DFT results

Within revTPSS, Sc2GeHfO7 [Cm] (-1% biaxial strain in the (001) plane) is found to have a computed smallest direct gap of 4.667 eV. Within HSE, a sheet of Bi3AsSe3Te3 is found to have a computed smallest direct gap of 1.421 eV. Al3GaO6 [No. 146] was studied in PBE0, where its computed smallest direct gap equals 7.540 eV. In the lab, Al3GaO6 (alloy, R-3c) shows a band gap of 7.88 eV (film, XPS energy-loss onset). Within PBE0@PBE, Al3As2Sb [No. 156] (+1% isotropic strain within the (0001) plane) is found to have a computed smallest direct gap of 1.637 eV. Within HSE06@PBE, RuO4 [No. 15] (8 GPa) is found to have a computed smallest direct gap of 3.419 eV. Within GGA-PBE, Ruddlesden-Popper Sr2HfO4 is found to have a computed smallest direct gap of 3.999 eV. Within PBE+D3(BJ), zinc-blende CdS [F-43m] is found to have a computed smallest direct gap of 1.119 eV. Measurements on CdS (F-43m) find a band gap of 2.5 eV (cubic, 298 K). KLaHf2O6 [No. 121] was studied in GGA-PBE, where its computed smallest direct gap equals 4.043 eV. Within GGA-PBEsol, monoclinic HfO2 [No. 14] (-1.5% isotropic strain within the (100) plane) is found to have a computed smallest direct gap of 4.032 eV. As measured, unstrained HfO2 (monoclinic, P21/c) has a smallest direct gap of 5.61 eV (powder, 300 K, diffuse reflectance). Within LDA, orthorhombic BaBr2 [No. 62] (2 GPa) is found to have a computed smallest direct gap of 3.850 eV. Within r2SCAN0, Sr6GeN2S [P4/mmm] is found to have a computed smallest direct gap of 1.447 eV. Within PBE0, NbOCl3 [No. 136] (-3.6% isotropic strain within the (001) plane) is found to have a computed smallest direct gap of 4.467 eV.